First-principles data

## NpSr$_3$O$_6$ in R$\bar{3}$, no. 148
HSE06 results
calculated band gap: 4.41 eV

## YbNa$_3$Cl$_6$ in R3, no. 146
HSE06 results
calculated band gap: 3.70 eV

## SmRh3C in Pm-3m
r2SCAN results
remark: 4f levels left out
calculated band gap: 0.00 eV

## PtZn$_3$Rb$_2$F$_{12}$ in R$\bar{3}$m, no. 166
HSE06 results
calculated band gap: 4.03 eV

## Sb$_2$SeS$_2$ in C2/m, no. 12
HSE06 results
calculated band gap: 1.43 eV
measured: Sb2SeS2 (alloy, Pnma): band gap 1.42 eV (film, optical transmission)

## yttrium hexacyanocobaltate in P6$_3$/mmc, no. 194
HSE06 results
calculated band gap: 6.09 eV

## K4TeO5 in I4
HSE06 results
calculated band gap: 3.49 eV

## Pt$_8$NiMn$_2$ in C2/m, no. 12
r2SCAN results
calculated band gap: 0.00 eV